DFT results

r2SCAN gives Lu$_5$In$_3$ (P6$_3$/mcm, #193) a crystallographic density D$_x$ of 9.36 g/cm³, an energy relative to the most stable decomposition products of 6 meV/atom, a cohesive energy per atom of 4.04 eV per atom and a density of states at the Fermi level of 1.02 per eV per atom.

HSE06 predicts that Mg$_3$WO$_6$ (P2$_1$/c, #14) has a calculated smallest direct gap of 4.67 eV.

r2SCAN predicts that BaGa$_2$GeSe$_6$ (P1, #1) has a crystallographic density D$_x$ of 5.00 g/cm³, an energy relative to the most stable decomposition products of 6 meV/atom and a cohesive energy per atom of 3.66 eV per atom. As measured, BaGa2GeSe6 (trigonal, R3) has a density of 5.201 g/cm³ (X-ray density).

AMSET (on r2SCAN+U's bands) gives RaNiS$_2$ (Cmcm, #63) a photodiode electron mobility μ$_n$ of 13.1 cm² V⁻¹ s⁻¹ and a photodiode hole mobility μ$_h$ of 1.4 cm² V⁻¹ s⁻¹.

r2SCAN gives β-brass (CuZn) an incompressibility of 136 GPa. When CuZn (Pm-3m) is measured, the bulk modulus is 116 GPa.

AMSET without the carriers' screening of phonons (r2SCAN's bands fitted to HSE06's, with spin-orbit coupling) gives La2MgNiO6 (R-3) an electron mobility at 600 K (AMSET) of 3 cm² V⁻¹ s⁻¹, a peak n-type thermoelectric power factor S²σ at 600 K from AMSET of 4.9 μW/(cm K²), a Seebeck coefficient calculated with AMSET at 600 K and an electron concentration of 10¹⁹ cm⁻³ of -460 μV/K, a peak n-type ZT at 600 K with an assumed lattice thermal conductivity of 0.25, an AMSET-calculated n-type mobility at 600 K along the axis with the second-highest mobility of 3 cm² V⁻¹ s⁻¹ and a polar optical phonon scattering rate of electrons in the pure crystal at 600 K of 372.0 per ps.

r2SCAN predicts that Ta$_2$O$_2$(Se$_2$O$_5$)(SeO$_3$)$_2$ (Pc, #7) has a formation energy from the elements of -1.61 eV per atom.

PBE0 predicts that Ba(O$_2$)$_2$ (P$\bar{1}$, #2) (remark: without LO-TO splitting) has a highest-frequency Γ mode without LO–TO splitting of 1283 cm-1.

PBEsol predicts that HfTi3N4 (Cmmm) has a crystallographic density D$_x$ of 7.95 g/cm³, an energy relative to the most stable decomposition products of 31 meV/atom and a density of states at the Fermi level of 0.41 per eV per atom.

HSE06 gives Sr3SiO (Pnma) a calculated smallest direct gap of 0.70 eV. Experimentally, it has an optical gap of 0.84 eV (from a Tauc plot for a direct gap, at room temperature, by diffuse reflectance, on a pressed powder).

PBEsol predicts that a BaIn$_2$Ge$_2$(0001) slab (P$\bar{3}$m1, #164) has a workfunction of 4.32 eV.

r2SCAN+rVV10 predicts that As$_2$TeSe$_2$ (C2/m, #12) has a lattice contribution to the thermal conductivity along a at 300 K (Boltzmann transport, r2SCAN functional) of 0.62 W/(m·K), a r2SCAN lattice thermal conductivity κ$_L$ in the b direction at 300 K from the phonon Boltzmann equation of 2.73 W/(m·K), a lattice thermal conductivity along the c axis at 300 K (BTE, r2SCAN) of 0.83 W/(m·K), a MFP below which phonons contribute 50% of κ$_{lat}$ at 300 K (r²SCAN, BTE) of 9.5 nm, an isotope-pure κ$_{ph}$ at T = 300 K, averaged over directions (BTE, r2SCAN) of 1.39 W/(m·K) and a proportion of heat-carrying phonon scattering due to four-phonon interactions in an r2SCAN BTE calculation at 300 K of 11.0 %.

r2SCAN gives Zr7O11N2 (P1) a net magnetization of 0.00 Bohr magnetons per atom.

r2SCAN gives SrIr$_3$B$_2$ (P6/mmm, #191) an incompressibility of 235 GPa.

the Bethe-Salpeter equation for an X-ray absorption spectrum (on r2SCAN's bands) predicts that Ag2(NO3)Cl (Pnma) (remark: at one of O's 2 sites) has a BSE absorption cross-section at the first O K-edge peak of 2.25 Mb.

r2SCAN predicts that yttrium gold telluride (Y2AuTe) (Cmcm) has a formation energy from the elements of -1.25 eV per atom.

r2SCAN gives Ca$_4$Nb$_2$O$_9$ (P$\bar{3}$c1, #165) a highest Γ-point phonon frequency without LO–TO splitting of 763 cm-1, a Raman scattering efficiency of the strongest peak in the 120–400 cm⁻¹ range of 61.0 10⁻⁹ per cm and steradian, a fraction of the full spectrum's integrated Raman intensity due to the strongest line from 120 to 400 cm⁻¹ of 11 % and a total Raman efficiency S$_{tot}$ in the 120–400 cm⁻¹ window without LO lines of 337.3 10⁻⁹ per cm and steradian.

r2SCAN gives a Zr$_4$NiCu(111) slab (I422, #97) (spin-restricted) a surface formation energy of 1.88 J m⁻².

isotropic Eliashberg theory in r2SCAN gives PdAs$_3$ (Im$\bar{3}$, #204) a superconducting critical temperature T$_c$ from the isotropic Eliashberg equations of 3.9 K.

strained cells' levels (r2SCAN, without spin-orbit coupling) gives Pb$_2$TeS (R$\bar{3}$m, #166) a valence-band deformation potential of 3.3 eV.

r2SCAN, with independent particles gives B2 CoGa (Pm$\bar{3}$m, #221) an Im(ñ) of the film at 193 nm of 2.99 and a real part of the film's complex refractive index at 193 nm of 3.05.

r2SCAN gives Hg2Cd (I4/mmm) a crystallographic density D$_x$ of 11.92 g/cm³, an energy relative to the most stable decomposition products of 8 meV/atom, a cohesive energy per atom of 0.66 eV per atom and a density of states at the Fermi level of 0.28 per eV per atom.

r2SCAN with the coupling to phonons predicts that HgIn$_4$Te$_3$ (P2/c, #13) has an electronic heat capacity coefficient γ$_{el}$ (r2SCAN functional) of 10.34 mJ/(mol K²).

r2SCAN0 predicts that NaCl-type BaO has a net magnetization of 0.00 Bohr magnetons per atom.

r2SCAN predicts that NaZr$_2$AsTe$_2$ (P$\bar{3}$m1, #164) has a mean atomic volume of 25.2 Å³/atom.

r2SCAN gives Li$_2$CdSnSe$_4$ (Pmn2$_1$, #31) a r2SCAN electron-phonon coupling constant λ at a doping of 0.05 holes per atom of 0.371, a logarithmic average phonon frequency ω$_{log}$ at 0.05 holes per atom in r2SCAN of 6.4 meV, a r2SCAN-based critical temperature for superconductivity in anisotropic theory under p-type doping of 0.05 holes per atom of 0.1 K and a superconducting critical temperature T$_c$ at a hole concentration of 0.05 per atom in r2SCAN of 0.1 K.

r2SCAN, Reuss's bound at 300 K gives Ba$_3$Al$_{10}$TiO$_{20}$ (C2/m, #12) a r2SCAN-calculated K$_{Reuss}$ at 300 K of 128.3 GPa.

r2SCAN gives an Ag$_2$InAlO$_4$(11$\bar{2}$0) slab (P$\bar{3}$m1, #164) a surface formation energy of 0.77 J m⁻².

Boltzmann equation in PBEsol predicts that HfSnO$_4$ (Cmmm, #65) (temperature: 300) has a mean κ$_L$ at 300 K (BTE, PBEsol) of 28.96 W/(m·K), a smallest principal value of the PBEsol BTE lattice thermal conductivity tensor at 300 K of 22.49 W/(m·K), a max/min anisotropy ratio of κ$_{lat}$ at 300 K from Boltzmann transport calculations using the PBEsol functional of 1.82, a mean relative phonon linewidth at 300 K (BTE, PBEsol) of 1.17 % and a fraction of lattice thermal conductivity due to wave-like tunneling at 300 K from the Boltzmann transport equation with PBEsol of 0.97 %.

DD-RSH-CAM with spin-orbit coupling gives Cu$_2$ZnSiTeSe$_3$ (Cm, #8) an offset of the lowest direct gap above the band gap calculated with DD-RSH-CAM of 0.00 eV.

r2SCAN gives Mo$_6$FeNi$_3$N$_2$ (P2$_1$, #4) a mean atomic volume of 12.2 Å³/atom.

r2SCAN+rVV10 predicts that Mg(OH)F (Pnma) has a formation energy from the elements of -2.67 eV per atom.